Calculated properties

Q: What does MEAM (force field) give for B2 CuPd (Pm-3m) (-1% biaxial strain in the (001) plane)?
A: The E_strain is 0.265 meV/atom and the average in-plane stress (tensile positive) is -0.306 GPa.

Q: What does PET-OMAD-S (machine-learned potential) give for alpha-gallium (-3% biaxial strain in the (001) plane)?
A: The lowest optical-branch frequency at the BZ center (negative for an imaginary mode) is 82.32 1/cm.

Q: What does PET-OMat-S (machine-learned potential) give for tetragonal FePd3PtNi3 (P-4m2, No. 115)?
A: The compression modulus is 178 GPa.

Task: estimate the GFN1-xTB (tight binding) result for orthorhombic Al5P3As2 (Imm2, No. 44).
Answer: V/N 21.5 A^3/atom

Q: What does PBE give for monoclinic Ba2Al4AsP3 (P2_1, No. 4) (-1.5% uniaxial strain along [100])?
A: The hole conductivity effective mass (directional harmonic mean) is 0.794 m₀, the E_strain is 0.986 meV/atom and the uniaxial stress (tension positive) is -0.799 GPa.

Q: What does PBE give for orthorhombic Cu2AgF4 (Cmmm, No. 65)?
A: The calculated E_g is 0.00 eV.

Task: estimate the HSE06 result for tetragonal Ag2FCl (P4/mmm, No. 123).
Answer: calculated E_g 1.67 eV

Task: estimate the PET-OMAD-S (machine-learned potential) result for cubic KCaWNbO6 (F-43m, No. 216) (at 7.5 GPa).
Answer: V/N 12.0 A^3/atom

Task: estimate the HSE06@PBE result for C-type lanthanum oxide.
Answer: calculated E_g 5.14 eV
As measured, La2O3 (C-form, Ia-3) has an optical gap of 5.6 eV (film, onset of strong absorption, UV absorption edge).

Q: What does rVV10 give for rhombohedral SnBiSbSe4 (R3m, No. 160)?
A: The lowest optical-branch frequency at the BZ center (negative for an imaginary mode) is 30.95 1/cm.

Q: What does PBEsol give for NaBiSeTe (P3m1)?
A: The lattice parameter a is 5.074 Å, the c lattice constant is 6.213 Å, the crystal density is 5.257 g/cm3 and the mean NN distance is 2.894 Å.

Q: What does PBE give for PtCoOSe (R3m) (+3% uniaxial strain along [11-20])?
A: The average transverse strain is -0.869 %.

Q: What does PBEsol give for rock-salt strontium telluride (-1.5% biaxial strain in the (001) plane)?
A: The crystal density is 5.074 g/cm3, the mean NN distance is 3.258 Å, the shortest bond length from Sr to its first coordination sphere is 3.258 Å, the longest Sr bond length in the first coordination shell is 3.319 Å and the strain component in the direction normal to (001) is 0.361 %.
When unstrained SrTe (rock-salt, Fm-3m) is measured, the density is 4.83 g/cm³.

Q: What does r²SCAN give for orthorhombic PZT 50/50 (Pb2ZrTiO6) (Imm2, No. 44) (+0.75% shear strain between [001] and [010])?
A: The electron band mass is 0.99 m₀.

Task: estimate the PBEsol result for tetragonal SrBaPb2S6 (I-42m, No. 121).
Answer: V/N 27.9 A^3/atom

Task: estimate the rigid-ion Morse (force field) result for tetragonal zirconia (+0.75% biaxial strain in the (110) plane) (remark: doubtful).
Answer: V/N 11.1 A^3/atom
In the lab, unstrained ZrO2 (P42/nmc) shows a volume of 11.16 Å³/atom (diffraction).

Q: What does SevenNet-l3i5+D3(BJ) (machine-learned potential) give for monoclinic MoSSe (Cm, No. 8) (+1.5% biaxial strain in the (100) plane)?
A: The E_strain is 5.691 meV/atom and the average in-plane stress (tensile positive) is 3.167 GPa.

Q: What does PBEsol give for rhombohedral Pb2SeTe (R-3m, No. 166) (-1% biaxial strain in the (0001) plane)?
A: The V/N is 30.5 A^3/atom.

Q: What does PBEsol give for tetragonal Mg2PtZn (P4/mmm, No. 123) (on the lattice of Li2PtZn)?
A: The mean NN distance is 2.589 Å and the average of the 10 shortest interatomic distances from the Mg site is 2.611 Å.

Task: estimate the LDA result for orthorhombic PtPdSi2 (Pmn2_1, No. 31) (remark: doubtful: it includes the strain energy of another functional's geometry).
Answer: formation energy -0.66 eV/atom

Q: What does GFN1-xTB (tight binding) give for monoclinic PbSi3C2Ge2 (Cm, No. 8) (+0.5% biaxial strain in the (001) plane)?
A: The calculated E_g is 0.00 eV.

Task: estimate the MACE-MPA-0 (machine-learned potential) result for orthorhombic TiW (Cmmm, No. 65) (-3% biaxial strain in the (001) plane).
Answer: lowest optical-branch frequency at the BZ center (negative for an imaginary mode) 138.7 1/cm

Q: What does PBE give for 2H-SiGe?
A: The formation energy is 0.04 eV/atom.

Q: What does SevenNet-l3i5 (machine-learned potential) give for trigonal Pt9Al2Ge (P-3m1, No. 164)?
A: The V/N is 15.3 A^3/atom.

Task: estimate the GLLB-SC result for SnSi3C4 (P3m1) (+1% biaxial strain in the (0001) plane).
Answer: calculated E_g 2.21 eV

Task: estimate the PBE result for hexagonal BaYSiH (P-6m2, No. 187) (remark: doubtful).
Answer: density of states N(E) averaged over approximately E_F ± 0.2 eV 0.059 states/eV per atom

Task: estimate the PBE result for trigonal Ca4As2S (P3m1, No. 156) (remark: doubtful: it includes the strain energy of another functional's geometry).
Answer: formation energy -1.04 eV/atom

Task: estimate the r²SCAN result for orthorhombic GaAlBi2 (Pmc2_1, No. 26) (on the lattice of GaAlSb2).
Answer: mean NN distance 2.662 Å and average of the 4 shortest interatomic distances from the Bi site 2.667 Å

Task: estimate the LDA result for rhombohedral SrCaTe2 (R-3m, No. 166) (remark: without LO-TO splitting).
Answer: maximum zone-center phonon frequency (no LO-TO splitting) 201 1/cm

Task: estimate the PET-MAD-S 1.6 (machine-learned potential) result for rhombohedral YNbC2 (R-3m, No. 166).
Answer: V/N 13.4 A^3/atom

Q: What does PBEsol give for monoclinic HfSn3O8 (P2/m, No. 10)?
A: The formation energy is -2.24 eV/atom.

Task: estimate the HSE06 result for a 2D form of indium monosulfide (InS).
Answer: calculated E_g 2.60 eV